- orthorhombic Ag₂CuMg in Pmm2: HSE03 electronic density of states near the Fermi level (within about 0.2 eV) 0.237 states/eV per atom, mean Fermi speed 11.91 10⁵ m/s
- tetragonal Ba₂SrZn in P4mm: HSE06 hybrid DFT electronic density of states near the Fermi level (within about 0.2 eV) 1.042 states/eV per atom, mean Fermi speed 2.883 10⁵ m/s, modulus of rigidity (Hill average) 8.84 GPa, polycrystalline Young's modulus (Hill) 21.62 GPa, c11 32.77 GPa, c12 0.99 GPa
- tetragonal Ti₃Al in I4/mmm: DFT (PBEsol) electronic density of states near the Fermi level (within about 0.2 eV) 1.045 states/eV per atom, mean Fermi speed 2.275 10⁵ m/s, modulus of rigidity (Hill average) 68.24 GPa, polycrystalline Young's modulus (Hill) 171.9 GPa, total energy with respect to the P63/mmc structure 27.64 meV per atom, Poisson's ratio νH in the Hill approximation 0.260 [measured: Ti3Al (P63/mmc): shear modulus 59 GPa, Poisson's ratio 0.31 (polycrystal, 298 K); Ti3Al (α2, P63/mmc): Young's modulus 145 GPa]
- cubic VWTaRu in F4̄3m: HSE06 hybrid DFT electronic density of states near the Fermi level (within about 0.2 eV) 0.378 states/eV per atom